Computed values

Al$_3$GaTeSe$_2$S in No. 6 by r2SCAN+D3(BJ) -> volumetric mass density 3.768 g/cm3, average nearest-neighbour interatomic distance 2.427 Å, cell length a 6.532 Å, lattice parameter b 3.787 Å, c 8.630 Å, angle β between the conventional lattice vectors a and c 104.8 deg
MgTlSbCl6 in P312 by rMS-RPBEl (remark: doubtful) -> harmonic mean of the directional hole effective masses 3.889 mₑ
WNi$_3$Pd in No. 8 by SevenNet-0 (machine-learned potential) (remark: doubtful: it relaxed to a cell whose proportions differ from the given one's by over 8%) -> polycrystalline shear wave velocity 2.181 km s⁻¹, Θ$_D$ (elastic) 316.5 K
LaNiAgGa in No. 160 by HSE06 -> DOS near E$_F$ (about ±0.2 eV) 0.609 states/eV per atom, avg. Fermi velocity v$_F$ 4.356 10⁵ m/s
MgCN$_2$ in No. 166 by DD-RSH-CAM -> calculated energy gap 6.6 eV
thortveitite (Sc$_2$Si$_2$O$_7$), biaxially strained by +1.2% in the (001) plane by r²SCAN -> cell volume per atom 12 A^3/atom; vs observed: unstrained Sc2Si2O7 (C2/m): volume = 11.47 Å³/atom (diffraction)
ZnN6 in P21/c by rVV10 -> frequency of the lowest Γ-point optical mode (negative values denote imaginary frequencies) 31.25 1/cm
MgZnSn$_2$As$_4$ in No. 7, in the MgZnGe$_2$As$_4$ lattice by HSE06 -> calculated lowest direct bandgap 1.426 eV
CaLu$_2$Au$_3$ in No. 123 by r²SCAN -> volumetric mass density 12.21 g/cm3, average nearest-neighbour interatomic distance 3.013 Å, cell length a 3.542 Å, c 10.63 Å, ⟨d$_{NN}$⟩ (Lu site, 8-fold coordination) 3.002 Å
Cd$_3$HgSeTe$_3$ in No. 25 by r²SCAN -> volumetric mass density 6.175 g/cm3, average nearest-neighbour interatomic distance 2.756 Å, cell length a 4.571 Å, lattice parameter b 9.142 Å, c 6.433 Å, ⟨d$_{NN}$⟩ (Hg site, 4-fold coordination) 2.832 Å
Ti$_2$FeIr$_2$NiAl$_2$ in No. 115 by MACE-MPA-0 (machine-learned potential) (remark: without LO-TO splitting) -> maximum zone-center phonon frequency (no LO-TO splitting) 324 1/cm
SnGeSi$_6$ in No. 6 by optPBE-vdW -> max. Γ phonon freq. (computed cell) 483.8 1/cm, enthalpy of mixing ΔH$_{mix}$ from the P2/m end members SnSi$_3$ and GeSi$_3$ 3.065 meV atom⁻¹
Sc$_3$In$_2$YN$_6$ in No. 38 by BEEF-vdW -> cell volume per atom 13 A^3/atom
AlB$_4$P$_4$Sb in No. 44 by PBEsol (remark: without LO-TO splitting) -> maximum zone-center phonon frequency (no LO-TO splitting) 718 1/cm
Rh$_2$Ga$_2$Sn in No. 164 by vdW-DF -> frequency of the lowest Γ-point optical mode (negative values denote imaginary frequencies) 79.13 1/cm
Pd7Ga in Fm-3m by PBEsol -> DOS near E$_F$ (about ±0.2 eV) 1.341 states/eV per atom, polycrystalline shear modulus in the Voigt-Reuss-Hill approximation 55.68 GPa, Young's modulus (Voigt–Reuss–Hill average) 152.7 GPa, elastic stiffness coefficient c$_{11}$ 241.4 GPa, elastic stiffness coefficient c$_{12}$ 176.2 GPa, elastic stiffness coefficient c$_{44}$ 79.67 GPa